DFT results

DFT-LDA run on trigonal ordered In₀.₅Ga₀.₅N (space group P3m1) finished: atomic volume = 13 Å³/atom
DFT (PBEsol) run on Sn₂Ge₂P₂IBr, 2D form, isotropic in-plane strain of +1.5% finished: elastic strain energy = 2.145 meV atom⁻¹, average in-plane stress (tensile positive) = 1.149 N/m
DFT (PBEsol) run on vacancy-ordered double perovskite Cs₂TiCl₆, +0.75% shear, axes [110] and [001] finished: calculated electronic band gap = 2.2 eV; vs experiment: Cs2TiCl6 (Fm-3m): optical gap = 2.54 eV (film, optical absorption onset)
r2SCAN meta-GGA run on rock-salt NaCl finished: unit-cell parameter a = 5.586 Å, density = 2.227 g cm⁻³, mean NN distance = 2.793 Å, smallest first-neighbour distance of sodium = 2.793 Å, first-shell Na bond distance (max.) = 2.793 Å; vs experiment: a = 5.628 Å (fcc), density = 2.2 g/cm³ (rocksalt, 298 K)
PET-OMAD-S (machine-learned potential) run on rhombohedral ScTaC₂ (space group R-3m) finished: Hill shear modulus = 169.2 GPa, E_Hill = 406.0 GPa, elastic tensor component C11 = 455.4 GPa, elastic tensor component C12 = 105.7 GPa, elastic tensor component C13 = 121.5 GPa, elastic tensor component C33 = 419.6 GPa
PET-OMat-S (machine-learned potential) run on orthorhombic RuPtNi₆ (space group Pmm2) finished: compression modulus = 198 GPa
DFT (PBEsol) run on w-AlN finished: atomic volume = 10 Å³/atom; vs experiment: volume = 10.43 Å³/atom (diffraction)
DFT (PBEsol) run on orthorhombic TiVSi₂ (space group Immm), uniaxial [001] strain of +2% finished: unit-cell parameter a = 3.384 Å, lattice constant b = 4.183 Å, lattice parameter c = 7.586 Å, density = 4.793 g cm⁻³, mean NN distance = 2.534 Å, smallest first-neighbour distance of titanium = 2.557 Å